Simulation summary

- monoclinic LiSb₂ in #11, lattice parameters set to MgSb₂ values: DFT-PBEsol calculated band gap 0.0 eV
- trigonal ordered Zr₀.₂₅Ti₀.₇₅O₂ in #156: DFT-PBEsol calculated band gap 3.2 eV
- Ge3Si3N8 in Pm, at 2 GPa: PBE0 calculated band gap 5.7 eV
- orthorhombic arsenic(V) oxide (As₂O₅) in #43, ε_biax = -2.4% in the (100) plane: HSE06@PBE calculated band gap 4.0 eV
- tetragonal SrAgSCl in #129: WC calculated band gap 1.1 eV
- rhombohedral Ga₂LuAlO₆ in #146, +2% uniaxial strain parallel to [0001]: HSE06@PBE calculated band gap 5.0 eV
- hexagonal Ni₇Si₄ in #187: WC calculated band gap 0.0 eV
- hexagonal AlB₂N₃ in #186, +1% (0001) biaxial strain, out-of-plane dimension fixed: GW (G0W0@PBEsol) calculated band gap 5.4 eV
- tetragonal NbAg in #129, ε_biax = -1% in the (001) plane: DFT-PBE calculated band gap 0.0 eV
- rhombohedral TiNbCAs in #160: DFT-PBE calculated band gap 0.0 eV
- GeSi3O8 in Cmmm: DFT-PBE calculated band gap 3.8 eV
- monoclinic ordered CuIn₀.₅Ga₀.₅O₂ in #12, +2% uniaxial strain parallel to [001]: r2SCANh+D4 calculated band gap 1.6 eV
- Ruddlesden-Popper strontium orthotitanate: DFT (LDA) calculated band gap 2.0 eV [measured: band gap 3.25 eV (powder, photoelectrochemical photocurrent spectrum)]
- anatase TiO2 in I41/amd, +2% uniaxial strain along [001], other dimensions held: DFT-PBE calculated band gap 2.2 eV [measured: unstrained TiO2 (I41/amd): optical gap 3.2 eV (the edge, not the first allowed direct transition, at room temperature, by optical absorption)]
- HgZnSe2 in R-3m: DFT (LDA) calculated band gap 0.0 eV
- tetragonal BaSnZr₂O₆ in #123: GLLB-SC calculated band gap 5.3 eV
- tetragonal SnSi₁₁ in #115: GFN1-xTB (tight binding) calculated band gap 0.3 eV
- ScSbSe₂Te, atomically thin sheet: DFT-PBEsol calculated band gap 0.6 eV
- ZrSnS2Se2 in Pm, +1.2% biaxial strain in the (100) plane: r2SCAN+rVV10 calculated band gap 0.0 eV
- Pb3WO5BrCl in Cmcm, -3% biaxial strain in the (010) plane, other dimensions held: DFT-r2SCAN calculated band gap 2.5 eV
- trigonal ordered CdS₀.₅Se₀.₅ in #156: DFT-PBE calculated band gap 0.7 eV
- trigonal CsRbZrF₆ in #164, P3̄m1-ordered, unlike-pair fraction 100%: AM05 calculated band gap 7.1 eV
- cubic gallium antimonide: DFT-r2SCAN calculated band gap 0.4 eV [measured: band gap 0.67 eV (zincblende, 300 K)]
- TiSi3O8 in P-4m2, +1% uniaxial strain along [001]: DFT-PBEsol calculated band gap 4.2 eV